chalcopyrite BeSiN2 by r2SCAN => incompressibility 238 GPa
LuScN2 (R-3m) by r2SCAN => incompressibility 198 GPa
cubic YOF (F-43m) by r2SCAN => incompressibility 156 GPa
AlTaN2 (P6_3/mmc) by r2SCAN => incompressibility 321 GPa
Nd2MgTiO6 (P2_1/m) by r2SCAN => incompressibility 165 GPa
PbLa2F2 (P-3m1) by r2SCAN => incompressibility 57 GPa
LiSrPd4 (Cmmm) by LDA => incompressibility 92 GPa
hexagonal WC (P-6m2) by r2SCAN => incompressibility 405 GPa [measured: bulk modulus = 383 GPa (ceramic, hot-pressed, 2.8 wt% W2C, about 1% porosity)]
Ba2YO3F (P4/nmm) by r2SCAN => incompressibility 83 GPa
Lu3HfCN3 (R3m) by r2SCAN => incompressibility 195 GPa
LuOF (F-43m) by r2SCAN => incompressibility 170 GPa
Mg2PtF2 (P-3m1) by r2SCAN => incompressibility 49 GPa
PtTh2N2 (P-3m1) by r2SCAN => incompressibility 128 GPa
rutile CrO2 (P4_2/mnm) by r2SCAN => incompressibility 255 GPa [measured: bulk modulus = 235 GPa (powder, high-pressure X-ray diffraction)]
B-Ta2O5 (C2/c) by r2SCAN => incompressibility 139 GPa
fluorite CdF2 (Fm-3m) by r2SCAN => incompressibility 113 GPa [measured: bulk modulus = 100.56 GPa (fluorite, 295 K, isothermal, ultrasonic pulse)]
MgMoO3 (C2/m) by r2SCAN => incompressibility 123 GPa
Ir2O3 (R-3c) by r2SCAN => incompressibility 266 GPa
CuAlGe (R-3m) by r2SCAN => incompressibility 100 GPa
PaRu3Be (Pm-3m), non-spin-polarized by r2SCAN => incompressibility 216 GPa
brown phase BaNd2CuO5 by r2SCAN => incompressibility 134 GPa
Zr12P13Se11 (Pmm2) by r2SCAN+rVV10 => incompressibility 101 GPa
α-Ga2O3 (R-3c) by r2SCAN => incompressibility 235 GPa [measured: bulk modulus = 220 GPa (powder, synchrotron X-ray diffraction in a diamond-anvil cell)]
SnF2 (Fm-3m) by r2SCAN => incompressibility 79 GPa [measured: SnF2 (monoclinic, C2/c): bulk modulus = 17.19 GPa (single crystal, 293 K, adiabatic, Hill average of single-crystal constants, ultrasonic pulse)]